Simulation summary

SevenNet-l3i5 (machine-learned potential) run on BaFe2S3 (Cmcm, #63) finished: volume per atom = 20.3 Å^3/atom; vs measured: volume = 21.70 Å³/atom (diffraction)
PBE run on ordered PbZr0.5Hf0.5O3 (P4mm, #99) finished: volume per atom = 14.7 Å^3/atom